When NaMoSe$_{2}$ [#2] is calculated with HSEsol, the theoretical least direct gap is 1.24 eV, the density is 6.03 g/cm³ and the energy above competing phases is 66 meV/atom.
When ScPaF$_{8}$ [#89] is calculated with r2SCAN+rVV10, the formation energy is -4.13 eV/atom.
We ran DFT-PBEsol on Ac$_{3}$Pt$_{4}$Ge$_{4}$ [#12] and found that its density is 11.96 g/cm³ and its states at Fermi level is 0.68 per eV per atom.
We ran r2SCAN+U on dolomite-type LuCr(BO$_{3}$)$_{2}$ (remark: the magnetic order is undecided) and found that its largest atomic moment is 2.48 μB, its magnetisation is 0.35 T and its lead of parallel spins over the best other order is 0.0 meV per magnetic atom.
We ran rev-vdW-DF2 on ThTe$_{3}$ (thorium tritelluride) [#63] and found that its density is 7.97 g/cm³ and its states at Fermi level is 0.049 per eV per atom. In the lab, ThTe3 (ZrSe3 type, monoclinic, P21/m) shows a density of 7.44 g/cm³ (X-ray density, X-ray diffraction).
When Y$_{2}$Th$_{5}$O$_{13}$ [#1] is calculated with DFT-r2SCAN, the theoretical band gap is 4.22 eV.
We ran DFT-PBEsol on CdTe (cadmium telluride) and found that its change of the gap with temperature near 300 K at a fixed lattice is -0.163 meV/K, its electronic permittivity in PBEsol is 9.2, its static permittivity in PBEsol is 12.4 and its mean energy of the polar phonons in PBEsol is 20 meV. In the lab, it shows an electronic permittivity of 7.1 and a static permittivity of 10.4 (zincblende).
When BaCuF$_{4}$ [#148] is calculated with DFT-r2SCAN, the volume is 15.9 Å³/atom. Measurements on BaCuF4 (Cmc21) find a volume of 14.46 Å³/atom (diffraction).
When YMo$_{2}$Si$_{2}$C [#123] is calculated with DFT-r2SCAN, the shear modulus is 88.4 GPa and the Young's modulus is 229 GPa.
We ran DFT-r2SCAN on CsH (cesium hydride) [#63] and found that its density is 3.76 g/cm³, its energy above competing phases is 22 meV/atom and its cohesive energy is 1.75 eV/atom. When CsH (Fm-3m) is measured, the cohesive energy is 82.7 kcal/mol (298 K). When CsH (rock salt, Fm-3m) is measured, the density is 3.42 g/cm³ (direct determination).
We ran r2SCAN+rVV10 on Rh$_{4}$Pd$_{2}$Hg$_{7}$Pb$_{5}$ [#8] and found that its density is 13.39 g/cm³, its cohesive energy is 3.05 eV/atom and its states at Fermi level is 0.41 per eV per atom.
We ran DFT-r2SCAN on BaMg$_{2}$F$_{6}$ [#123] and found that its formation energy is -3.92 eV/atom.
We ran DFT-r2SCAN on Lu$_{2}$Co$_{15}$Cd$_{2}$ [#166] and found that its formation energy is 0.03 eV/atom.
When Tl$_{2}$TcF$_{6}$ [#164] is calculated with r2SCAN+rVV10, the magnetic moment is 0.00 μB/atom.
We ran DFT-PBEsol on TlV$_{5}$S$_{8}$ [#12] and found that its volume is 15.8 Å³/atom. Experimentally, TlV5S8 (C2) has a volume of 17.02 Å³/atom (diffraction).
We ran DFT-r2SCAN on TlSr$_{2}$RuO$_{6}$ [#12] and found that its density is 7.02 g/cm³, its energy above competing phases is 16 meV/atom and its cohesive energy is 4.82 eV/atom.